Simulation summary

| formula | symmetry | case | measured | theory | remark | volume [Å^3/atom] |
|---|---|---|---|---|---|---|
| Pb1 S2 Sn1 | Pmmm | - | - | PET-OMat-S (machine-learned potential) | - | 26.0 |
| La2AgAuGa4 | Amm2 | - | - | SG4 | - | 20.4 |
| F8 Mg1 O2 V2 | C2/m | biaxially strained by +2% in the (001) plane | - | PET-OMAD-S+D3(BJ) (machine-learned potential) | - | 14.2 |
| Cr3 N6 Nb1 V2 | P3m1 | - | - | PET-OMat-S (machine-learned potential) | - | 9.1 |
| hexagonal vanadium diboride | - | biaxially strained by -0.8% in the (0001) plane | unstrained VB2 (P6/mmm): volume = 7.82 Å³/atom (diffraction) | PET-OMat-S (machine-learned potential) | - | 7.8 |
| Ag1 Cu1 Se4 Sn1 Zn1 | P1 | - | - | PET-OMat-S (machine-learned potential) | - | 25.5 |
| Ba1 O8 Sr3 | Fmmm | - | - | GGA-PBEsol | - | 15.6 |
| Au2 Co1 Ga1 Sc4 | R-3m | - | - | MACE-MPA-0 (machine-learned potential) | - | 18.5 |
| Fe2 Ni1 Pd3 Pt2 | Amm2 | under uniaxial strain of -1.5% in the [010] direction | - | r²SCAN | - | 13.9 |
| Bi4SeS2 | R-3m | - | - | rVV10 | - | 30.2 |
| 2H-ScCuO2 | P63/mmc | - | volume = 12.79 Å³/atom (250 K, diffraction) | r²SCAN | - | 12.8 |
| Cd2Hg2Zn4SeS7 | Pm | - | - | GGA-PBEsol | - | 22.5 |
| β-TaNO | - | - | volume = 10.66 Å³/atom (diffraction) | HSE | - | 10.6 |
| Al2 Co2 Cu1 Hf1 Ir2 | P-4m2 | biaxially strained by +3% in the (001) plane | - | r²SCAN | - | 13.8 |
| Ag4 In3 | I4/mmm | - | - | MACE-MPA-0 (machine-learned potential) | - | 20.7 |
| As1 In4 Sb3 | Amm2 | - | - | MACE-MPA-0 (machine-learned potential) | - | 34.5 |
| Hf1 Ni4 Zn1 | F-43m | - | - | SOGGA | - | 12.2 |
| Cu3 Pd1 Pt1 | Imm2 | - | - | GGA-PBEsol | - | 12.9 |
| Br2 H6 S1 Se1 | R3m | - | - | r2SCAN+D3(BJ) | doubtful: it relaxed to a cell whose proportions differ from the given one's by over 8% | 15.5 |
| L12 Pt$_{3}$In | Pm-3m | under uniaxial strain of +0.8% in the [110] direction | unstrained Pt3In (Pm-3m): volume = 15.86 Å³/atom (diffraction) | OFR2 | - | 16.0 |
| Mo1 Nb5 Pt4 | P4/mmm | - | - | vdW-DF3-opt2 | - | 16.6 |
| Ir6 Ni1 Rh4 Ru1 | P-1 | - | - | GGA-PBEsol | - | 13.6 |
| Ga1 Ni1 Pt1 Rh1 | F-43m | - | - | r²SCAN | - | 13.3 |
| SrRu2SiP | I4mm | - | - | LDA | - | 16.9 |